Comparing methods with experiment: volume

C16H12O2S2 (P21/c): experiment: 10.63 Å³/atom (298 K, diffraction) | calculated: r²SCAN+rVV10 10.07 Å³/atom
Th3Ga2 (P4/mbm): experiment: 27.03 Å³/atom (diffraction) | calculated: GGA-PBE 27.08 Å³/atom; r²SCAN 27.22 Å³/atom
ZrAs2 (Pnma): experiment: 18.87 Å³/atom (diffraction) | calculated: GGA-PBE 19.38 Å³/atom; GGA-PBEsol 18.6 Å³/atom; LDA 18.34 Å³/atom
rock-salt YSe: experiment: 23.19 Å³/atom (diffraction); 23.76 Å³/atom (diffraction) | calculated: LDA 22.39 Å³/atom; GGA-PBE 24.01 Å³/atom; r²SCAN 23.88 Å³/atom
K6Be4O(CO3)6 (R-3): experiment: 14.10 Å³/atom (diffraction) | calculated: r²SCAN 14.12 Å³/atom
KHC4O4Cl2 (P1): experiment: 14.28 Å³/atom (90 K, diffraction); 14.58 Å³/atom (295 K, diffraction); 14.36 Å³/atom (170 K, diffraction); 14.24 Å³/atom (30 K, diffraction) | calculated: r²SCAN 14.65 Å³/atom
Ba2BiInS5 (Cmc21): experiment: 27.36 Å³/atom (293 K, diffraction) | calculated: r²SCAN 27.75 Å³/atom; GGA-PBEsol 26.48 Å³/atom; PBE0 27.62 Å³/atom
Na3Ni(CO3)(PO4) (P21/m): experiment: 11.46 Å³/atom (300 K, diffraction) | calculated: r²SCAN+U 11.37 Å³/atom